Simulation summary

Q: What does rVV10 give for CaCl2-type calcium bromide (Pnnm)?
A: The V/N is 33 Å³/atom.
As measured, it has a volume of 32.74 Å³/atom (diffraction).

Task: estimate the r2SCAN0 result for monoclinic strontium aluminate (SrAl2O4) (P2_1).
Answer: V/N 14 Å³/atom
Experimentally, it has a volume of 13.71 Å³/atom (diffraction).

Task: estimate the DFT-r2SCAN result for α-calcium tetraborate.
Answer: V/N 10 Å³/atom

Q: What does DFT-r2SCAN give for barite-type lead sulphate?
A: The V/N is 13 Å³/atom.

Task: estimate the DFT-r2SCAN result for Mg10Si3O14(OH)4 (Pnn2).
Answer: V/N 9 Å³/atom
As measured, it has a volume of 8.94 Å³/atom (diffraction).

Task: estimate the r2SCAN0 result for L10 NbIr.
Answer: V/N 16 Å³/atom
When it is measured, the volume is 15.67 Å³/atom (diffraction).

Task: estimate the LAK result for monoclinic Na2In2GeSe6 (Cc).
Answer: V/N 30 Å³/atom
Experimentally, Na2In2GeSe6 (Cc) has a volume of 28.33 Å³/atom (293 K, diffraction).

Task: estimate the PBE+D3 result for marcasite iron ditelluride.
Answer: V/N 21 Å³/atom
In experiments on it, the volume is 21.44 Å³/atom (diffraction).

Q: What does PBE0 give for C15 RbBi2?
A: The V/N is 37 Å³/atom.

Task: estimate the vdW-DF3-opt2 result for cubic Co2VGa (Fm-3m).
Answer: V/N 12 Å³/atom
Measurements on it find a volume of 12.08 Å³/atom (diffraction).

Task: estimate the AM05 result for gray As (R-3m).
Answer: V/N 21 Å³/atom
Experimentally, it has a volume of 21.52 Å³/atom (299 K, diffraction).

Q: What does BLYP give for tetragonal La3Si2 (P4/mbm)?
A: The V/N is 30 Å³/atom.

Task: estimate the DFT-r2SCAN result for scheelite SrWO4 (I41/a).
Answer: V/N 15 Å³/atom

Task: estimate the MS2 result for monoclinic tantalum tetrachloride (TaCl4) (C2/m).
Answer: V/N 28 Å³/atom
Measurements on TaCl4 (C2/m) find a volume of 24.57 Å³/atom (diffraction).

Q: What does HSE06+D3 give for orthorhombic tungsten telluride?
A: The V/N is 24 Å³/atom.

Q: What does vdW-DF3-opt2 give for C15 ZrCr2 (Fd-3m)?
A: The V/N is 15 Å³/atom.
As measured, ZrCr2 (Fd-3m) has a volume of 15.65 Å³/atom (diffraction).